First-principles data

compound & space group & method & remark & result & experimental value \\
\hline
LiTi3O6 & C2/c & DFT-r2SCAN & the magnetic order is undecided & largest atom-resolved magnetic moment 0.23 μ_B; μ_0M_s 0.10 T; absolute value of the spin polarization at E$_{F}$ 81 %; energy gain of the FM state over the most stable alternative spin configuration 3 meV per magnetic atom & - \\
rhombohedral GaCo$_{4}$Mn$_{2}$Ge & R$\bar{3}$m & DFT-r2SCAN & - & largest atom-resolved magnetic moment 3.05 μ_B; μ_0M_s 1.18 T; absolute value of the spin polarization at E$_{F}$ 56 %; energy gain of the FM state over the most stable alternative spin configuration 89 meV per magnetic atom & - \\
HgNiO2 & R-3m & DFT-r2SCAN & - & largest atom-resolved magnetic moment 1.60 μ_B; μ_0M_s 0.00 T; energy gain of the FM state over the most stable alternative spin configuration -29 meV per magnetic atom & - \\
tetragonal InCoHf$_{2}$ & P4/mmm & DFT-PBEsol & the magnetic order is undecided & largest atom-resolved magnetic moment 0.74 μ_B; μ_0M_s 0.13 T; absolute value of the spin polarization at E$_{F}$ 10 %; energy gain of the FM state over the most stable alternative spin configuration 1 meV per magnetic atom & - \\
tetragonal Al$_{4}$CoFe$_{3}$ & P4/mmm & DFT-r2SCAN & - & largest atom-resolved magnetic moment 2.19 μ_B; μ_0M_s 0.00 T; absolute value of the spin polarization at E$_{F}$ 0.00 %; energy gain of the FM state over the most stable alternative spin configuration -47 meV per magnetic atom & - \\
trigonal Mn$_{2}$GeO$_{6}$ & P$\bar{3}$1m & DFT-r2SCAN & - & largest atom-resolved magnetic moment 2.39 μ_B; μ_0M_s 0.00 T; energy gain of the FM state over the most stable alternative spin configuration -25 meV per magnetic atom & - \\
Ta4FeGe & P4/nbm & DFT-r2SCAN & - & largest atom-resolved magnetic moment 1.73 μ_B; μ_0M_s 0.00 T; absolute value of the spin polarization at E$_{F}$ 0.00 %; energy gain of the FM state over the most stable alternative spin configuration -11 meV per magnetic atom & - \\
triclinic AgSb$_{2}$F$_{12}$ (silver(II) hexafluoroantimonate) & P$\bar{1}$ & DFT-r2SCAN & - & largest atom-resolved magnetic moment 0.62 μ_B; μ_0M_s 0.00 T; energy gain of the FM state over the most stable alternative spin configuration -1 meV per magnetic atom & - \\
monoclinic CoY$_{4}$Ge$_{8}$ & Cm & DFT-r2SCAN & - & largest atom-resolved magnetic moment 0.71 μ_B; μ_0M_s 0.00 T; absolute value of the spin polarization at E$_{F}$ 0.00 %; energy gain of the FM state over the most stable alternative spin configuration -7 meV per magnetic atom & - \\
monoclinic TaZrO$_{4}$ & P2$_{1}$/c & DFT-r2SCAN & the magnetic order is undecided & largest atom-resolved magnetic moment 0.15 μ_B; μ_0M_s 0.08 T; absolute value of the spin polarization at E$_{F}$ 31 %; energy gain of the FM state over the most stable alternative spin configuration 2 meV per magnetic atom & - \\
tetragonal Cu$_{3}$Sr$_{2}$O$_{4}$Cl$_{2}$ & I4/mmm & DFT-r2SCAN & the magnetic order is undecided & largest atom-resolved magnetic moment 0.66 μ_B; μ_0M_s 0.06 T & ordered moment = 0.4 μB (single crystal, for Cu, 10 K, neutron diffraction) \\
tetragonal MnAg$_{2}$SiS$_{4}$ & I$\bar{4}$ & DFT-r2SCAN & - & largest atom-resolved magnetic moment 4.18 μ_B; μ_0M_s 0.00 T; energy gain of the FM state over the most stable alternative spin configuration -5 meV per magnetic atom & - \\
Pb4Os6O19 & I23 & DFT-r2SCAN & - & largest atom-resolved magnetic moment 0.54 μ_B; μ_0M_s 0.00 T; absolute value of the spin polarization at E$_{F}$ 0.00 %; energy gain of the FM state over the most stable alternative spin configuration -26 meV per magnetic atom & - \\
orthorhombic Cu$_{2}$Y$_{7}$Te$_{2}$ & Imm2 & r2SCAN+rVV10 & the magnetic order is undecided & largest atom-resolved magnetic moment 0.16 μ_B; μ_0M_s 0.00 T; absolute value of the spin polarization at E$_{F}$ 0.00 %; energy gain of the FM state over the most stable alternative spin configuration -1 meV per magnetic atom & - \\
tetragonal HgCu$_{2}$Tm$_{2}$ & P4/mbm & DFT-r2SCAN & 4f moments left out & largest atom-resolved magnetic moment 0.02 μ_B; μ_0M_s 0.02 T; absolute value of the spin polarization at E$_{F}$ 0.00 % & - \\
cubic Co$_{4}$Ca$_{3}$Ge$_{4}$ & I$\bar{4}$3m & DFT-r2SCAN & - & largest atom-resolved magnetic moment 1.07 μ_B; μ_0M_s 0.00 T; absolute value of the spin polarization at E$_{F}$ 0.00 %; energy gain of the FM state over the most stable alternative spin configuration -32 meV per magnetic atom & - \\